Calculated properties

compound; symmetry; system; functional; remark; result; lab value
GeSiO4; P2/c; -; GGA-PBEsol; -; atomic volume 8 Å3/atom; -
Zr2PtPdAl2; P-6m2; -; GGA-PBEsol; -; atomic volume 17 Å3/atom; -
Ga2RhV5; P-4m2; -; HISS; -; density of states N(E) averaged over approximately E_F ± 0.2 eV 0.179 states/eV per atom; -
BaRa3O4; Cmmm; -; GGA-PBEsol; -; calculated minimum direct energy gap 1.665 eV; -
Zn2Pt3V; P4/mmm; -; HSEsol; -; calculated E_gap 0.0 eV; -
Zn2AgNi2Ca; P-3m1; constrained to the CaAu2AgZn2 lattice; r²SCAN; -; lowest optical-branch frequency at the BZ center (negative for an imaginary mode) 55.27 cm⁻¹; -
GaAl2Cu6Mg3; C2/m; -; GGA-PBEsol; -; bulk modulus B 100 GPa; -
Mg6LaTi; P4/mmm; -; GGA-PBEsol; not the ground state; lowest optical-branch frequency at the BZ center (negative for an imaginary mode) 49.64 cm⁻¹; -
In2CdGeO6; R3; -; HSE; doubtful; hole effective mass m_h* harmonically averaged over directions 1.897 m₀; -
Al2Ag2La; I4/mmm; under uniaxial strain of +1% in the [110] direction; GGA-PBEsol; -; lowest optical-branch frequency at the BZ center (negative for an imaginary mode) 53.39 cm⁻¹; -
In2GaBBi2Sb2; Pmm2; -; AM05; -; calculated E_gap 0.0 eV; -
Bi5Ti2S12; C2/m; -; BEEF-vdW; -; enthalpy of formation -0.6 eV/atom; -
Ti2NbAl2; Amm2; -; r2SCAN+rVV10; -; density of states N(E) averaged over approximately E_F ± 0.2 eV 0.799 states/eV per atom; -
AlCdPSe; R3m; -; GGA-PBEsol; -; atomic volume 24 Å3/atom; -
CdSe; P42/mnm; -; r²SCAN; -; atomic volume 30 Å3/atom; CdSe (P63mc): volume = 28.05 Å³/atom (diffraction)
CuZr2H2; I4/mmm; constrained to the Zr2PdH2 lattice; HSE; -; density of states N(E) averaged over approximately E_F ± 0.2 eV 0.482 states/eV per atom; -
AlGa7Se8; P3m1; -; r2SCAN+D3(BJ); -; atomic volume 25 Å3/atom; -
W2STeSe2; Cm; -; rVV10; doubtful: it relaxed to a cell whose proportions differ from the given one's by over 8%; bulk modulus B 50 GPa; -
VTaLa2O8; I-4m2; -; PET-OMAD-S (machine-learned potential); -; "G_Hill 38.10 GPa; aggregate Young's modulus Y (VRH) 103.1 GPa; frequency of the highest optical mode at Γ in the computed cell 873.0 cm⁻¹; energy of mixing ΔE_mix (reference states: LaVO4 and LaTaO4, both in space group I41/amd) 1.277 meV/atom; Voigt-Reuss-Hill Poisson ratio ν_VRH 0.353; longitudinal sound velocity v_l (polycrystalline) 5.541 km/s"; -
ZnHg4Se5; I-4m2; -; GGA-PBEsol; -; lowest optical-branch frequency at the BZ center (negative for an imaginary mode) 17.31 cm⁻¹; -
V3Al; Pm-3n; -; r²SCAN; -; "density of states N(E) averaged over approximately E_F ± 0.2 eV 1.194 states/eV per atom; spin polarisation of the electronic states near the Fermi level -19.77 %; largest local magnetic moment (spin contribution) 0.454 Bohr magnetons"; -
SnHfSe2Te2; Pm; -; r2SCAN+D3(BJ); -; average Sn-site bond length (6 nearest neighbors) 2.855 Å; -
AlAgSiSe4; I-4; under uniaxial strain of +1% in the [001] direction; PBEsol+D3(BJ); -; calculated minimum direct energy gap 2.095 eV; -
Al2NiMo; Fm-3m; +3% (001) biaxial strain, out-of-plane dimension fixed; HSE03; -; lowest optical-branch frequency at the BZ center (negative for an imaginary mode) 162.5 cm⁻¹; -